Computed values

Experimentally, undoped Ga2Se3 (Cc) has a band gap of 2.28 eV (optical absorption edge). When a substitutional niobium impurity at the gallium site (Nb(Ga)) (site 2 of 2) in β-gallium(III) selenide (space group Cc, No. 9) (1 out of 12) is calculated with LDA (remark: doubtful), the calculated widest gap near the Fermi level is 0.720 eV. We ran N12-SX on a neutral oxygen vacancy (V(O)) (site 3 of 9) in anhydrous phase B-type Mg₁₄Ge₅O₂₄ (calculated in a cell of 86 atoms) and found that its calculated widest gap near the Fermi level is 4.120 eV and its calculated gap between filled and empty levels is 4.120 eV.